ilmenite-type MgSiO<sub>3</sub>, (0001) in-plane biaxial strain of +1.5% by DFT-PBE => theoretical direct gap E<sub>g</sub>,dir 5.544 eV [lab value: unstrained MgSiO3 (enstatite, Pbca): band gap = 8.8 eV (300 K, normal-incidence specular reflectance)]
ordered W<sub>0.5</sub>Mo<sub>0.5</sub>O<sub>2</sub> (P-6m2), biaxially strained by -3% in the (0001) plane, cell otherwise fixed by HSE06@PBE => theoretical direct gap E<sub>g</sub>,dir 2.262 eV
SiO<sub>2</sub> (P6<sub>2</sub>22), (10-10) in-plane biaxial strain of +1% by DFT (LDA) => theoretical direct gap E<sub>g</sub>,dir 5.725 eV [lab value: unstrained SiO2 (P42/mnm): optical gap = 8.75 eV (single crystal, 290 K, optical absorption threshold)]
ordered Mg<sub>0.5</sub>Zn<sub>0.5</sub>O (P3m1), (0001) in-plane biaxial strain of +2% by DFT-PBE => theoretical direct gap E<sub>g</sub>,dir 1.695 eV [lab value: Mg0.5Zn0.5O (alloy, P63mc): band gap = 4.5 eV (film)]
Sb<sub>2</sub>SeTe<sub>2</sub>, sheet, uniaxial ε = +0.5% along the shortest lattice translation by PBE+D3(BJ)+SOC => theoretical direct gap E<sub>g</sub>,dir 0.643 eV
chalcopyrite AgGaS<sub>2</sub> (I-42d) by HSE06@PBE => theoretical direct gap E<sub>g</sub>,dir 2.203 eV [lab value: band gap = 2.7 eV (chalcopyrite, 298 K)]
Mg<sub>2</sub>SiO<sub>4</sub> (I4/mmm), at a pressure of 2.5 GPa by GLLB-SC => theoretical direct gap E<sub>g</sub>,dir 7.754 eV [lab value: Mg2SiO4 (forsterite, Pnma) at ambient pressure: band gap = 8.7 eV (300 K, normal-incidence specular reflectance)]
HfZr<sub>2</sub>TiO<sub>8</sub> (I-4), uniaxial strain ∥ [110]: +2%, transverse dimensions constant by DFT-r2SCAN => theoretical direct gap E<sub>g</sub>,dir 3.880 eV
PbCdS<sub>2</sub> (Pmn2<sub>1</sub>) by DFT-PBEsol => theoretical direct gap E<sub>g</sub>,dir 1.509 eV
rock-salt SrSe (Fm-3m), at 2 GPa by DFT-PBE => theoretical direct gap E<sub>g</sub>,dir 2.743 eV [lab value: SrSe (NaCl type, Fm-3m) at ambient pressure: smallest direct gap = 4.47 eV (single crystal, 2 K, direct gap at X point)]
BiInSeTe<sub>2</sub>, sheet by DFT-PBE => theoretical direct gap E<sub>g</sub>,dir 0.878 eV
Ga<sub>7</sub>Te<sub>10</sub> (R32), under uniaxial strain of +1.2% in the [1-100] direction by DFT-r2SCAN => theoretical direct gap E<sub>g</sub>,dir 1.181 eV
ordered Ge<sub>0.625</sub>Si<sub>0.375</sub> (R3m), uniaxial strain ∥ [0001]: +2.25%, transverse dimensions constant by B3PW91 => theoretical direct gap E<sub>g</sub>,dir 1.781 eV
2H-WTe<sub>2</sub> (P6<sub>3</sub>/mmc) by rVV10 => theoretical direct gap E<sub>g</sub>,dir 0.908 eV
SrPbAl₄Te₈ (P422, No. 89) by DFT-PBEsol => theoretical direct gap E<sub>g</sub>,dir 1.628 eV
cubic LaAlO3 (Pm-3m), -1% uniaxial strain along [001] by HSE06@PBE => theoretical direct gap E<sub>g</sub>,dir 5.248 eV [lab value: unstrained LaAlO3 (R-3c): band gap = 5.6 eV (single crystal, optical measurement)]
SnMgO<sub>2</sub> (P4mm), at a pressure of 4 GPa by HSE06@PBE => theoretical direct gap E<sub>g</sub>,dir 2.236 eV
CaPbTi<sub>2</sub>O<sub>5</sub>S (Amm2) by DFT-HSE06 => theoretical direct gap E<sub>g</sub>,dir 3.045 eV
GaScO3 (R3m), on the lattice of GaAlO3 by RPBE => theoretical direct gap E<sub>g</sub>,dir 3.406 eV
ordered Ge<sub>0.5</sub>Si<sub>0.5</sub>O<sub>2</sub> (C222<sub>1</sub>), uniaxial strain ∥ [001]: +2%, transverse dimensions constant by HSE06@PBE => theoretical direct gap E<sub>g</sub>,dir 6.141 eV
SnPtS<sub>4</sub>, sheet by DFT-PBEsol => theoretical direct gap E<sub>g</sub>,dir 1.691 eV
PbCdSeTe (R3m), biaxially strained by -1.5% in the (0001) plane, cell otherwise fixed by RPBE => theoretical direct gap E<sub>g</sub>,dir 0.928 eV
YGa<sub>2</sub>N<sub>3</sub> (Cmcm), keeping the YSc<sub>2</sub>N<sub>3</sub> lattice by DFT-HSE06 => theoretical direct gap E<sub>g</sub>,dir 0.683 eV
CaSrO4 (I422), +3% uniaxial strain along [001] by DFT-r2SCAN => theoretical direct gap E<sub>g</sub>,dir 3.407 eV
InAlO<sub>3</sub> (R-3c) by optB86b-vdW => theoretical direct gap E<sub>g</sub>,dir 2.256 eV
CaH<sub>12</sub>O<sub>6</sub>I<sub>2</sub> (P321), keeping the CaH<sub>12</sub>O<sub>6</sub>Br<sub>2</sub> lattice by DFT-PBEsol => theoretical direct gap E<sub>g</sub>,dir 3.750 eV
cubic ZrO2 (Fm-3m), at 8 GPa by DFT-r2SCAN => theoretical direct gap E<sub>g</sub>,dir 4.382 eV [lab value: ZrO2 (monoclinic, P21/c) at ambient pressure: smallest direct gap = 5.3 eV (electron energy loss spectroscopy)]
ordered In<sub>0.5</sub>Ga<sub>0.5</sub>P (P3m1), biaxially strained by +1.6% in the (0001) plane, cell otherwise fixed by HSE06@PBE => theoretical direct gap E<sub>g</sub>,dir 0.989 eV [lab value: unstrained In0.5Ga0.5P (alloy, F-43m): band gap = 1.85 eV (direct)]
ordered Hf<sub>0.5</sub>Zr<sub>0.5</sub>O<sub>2</sub> (I-4m2) by GW (G0W0@PBE) => theoretical direct gap E<sub>g</sub>,dir 6.056 eV
Ba<sub>2</sub>ZrS<sub>4</sub> (I4/mmm), (001) in-plane biaxial strain of +0.5% by DFT (LDA) => theoretical direct gap E<sub>g</sub>,dir 0.462 eV
alpha-NaOH (Cmcm) by GW (G0W0@PBE) => theoretical direct gap E<sub>g</sub>,dir 6.015 eV
BaPbHf2O6 (P4/mmm), -2.4% biaxial strain in the (001) plane, other dimensions held by HSE06@PBE => theoretical direct gap E<sub>g</sub>,dir 4.838 eV